Simulation summary

In experiments on MgS (Fm-3m), the volume is 17.61 Å³/atom (diffraction). Within GGA-PBEsol, wurtzite MgS is found to have a volume per atom of 23 Å³/atom. NiAlRu2 [P2/m] (pressure: 5 GPa) was studied in GGA-PBEsol, where its volume per atom equals 13 Å³/atom. Within AM05, Ti2TaNbRu4 [Pmmm] is found to have a volume per atom of 15 Å³/atom. Within PBE+U, Sn3NiEu5 [P63/mcm] is found to have a volume per atom of 32 Å³/atom. WCo3PtNi3 [P-4m2] (-2% uniaxial strain along [110]) was studied in r²SCAN, where its volume per atom equals 12 Å³/atom. In the lab, MgTe (P63mc) shows a volume of 32.42 Å³/atom (diffraction). wurtzite MgTe was studied in GGA-PBE, where its volume per atom equals 34 Å³/atom. In the lab, Fe (Im-3m) shows a volume of 11.78 Å³/atom (298 K, diffraction). ferrite (Fe) was studied in EAM (force field), where its volume per atom equals 12 Å³/atom. Within SevenNet-l3i5 (machine-learned potential), Pb2GeS3 [P-3m1] (under biaxial strain of +2.4% in the (0001) plane) is found to have a volume per atom of 25 Å³/atom. ilmenite-type SnZnO3 was studied in GGA-PBEsol, where its volume per atom equals 11 Å³/atom. AgBiAsI [R3m] was studied in r2SCAN+D4, where its volume per atom equals 28 Å³/atom. AlGa2N2P [P3m1] (under biaxial strain of -1.5% in the (0001) plane) was studied in r²SCAN, where its volume per atom equals 13 Å³/atom. Within GGA-PBEsol, ordered Ta0.5Nb0.5N [P-6m2] is found to have a volume per atom of 11 Å³/atom. Zn2STe [P3m1] (at 1.5 GPa) was studied in Stillinger-Weber (force field), where its volume per atom equals 24 Å³/atom. Bi7As3 [Cm] (under biaxial strain of -1% in the (010) plane) was studied in LDA, where its volume per atom equals 29 Å³/atom. When LaS (Fm-3m) is measured, the volume is 24.24 Å³/atom (diffraction). Within GGA-PBEsol, rock salt LaS is found to have a volume per atom of 24 Å³/atom. Experiment gives unstrained WB (I41/amd) a volume of 10.27 Å³/atom (diffraction). Within MACE-MPA-0 (machine-learned potential), alpha-WB [I41/amd] (-1.6% biaxial strain in the (001) plane) is found to have a volume per atom of 10 Å³/atom.